DFT results

Calculations on Ge₂Si (space group P3m1) (+1.5% uniaxial strain along [11-20]) with GFN1-xTB (tight binding) yield a volume of 23.7 Å³/atom.
With PBE, we obtain for HfZrSi₂O₈ (space group C222) (-1% uniaxial strain along [100]) a volume of 11.6 Å³/atom.
With PBE+D3, we obtain for As (space group R-3m) a volume of 20.1 Å³/atom. In the lab, As (Cmce) shows a volume of 22.13 Å³/atom (diffraction).
Calculations on PbAl₂HfO₆ (space group R32) with r2SCAN+rVV10 yield a volume of 10.3 Å³/atom.